Calculated properties

Crystal & Symmetry & System & expt. & Method & Result \\
\hline
gamma-magnesium orthogermanate & - & +2% biaxial strain in the (001) plane, other dimensions held & Mg2GeO4 (spinel, Fd-3m): optical gap = 5.1 eV (film, spectroscopic ellipsometry) & DD-r²SCANH & theoretical band gap 6.70 eV \\
Mg3ZnO4 & P-6m2 & at 6 GPa & - & DFT-PBEsol & volume 10.7 Å³/atom \\
Li2O (lithium oxide) & P42/mnm & started as Pnnm & Li2O (Fm-3m): band gap = 8.0 eV & DFT-PBEsol & theoretical band gap 3.48 eV \\
MgSnCl6 & R-3 & - & - & DFT-PBEsol & mean electron effective mass 0.64 m_e \\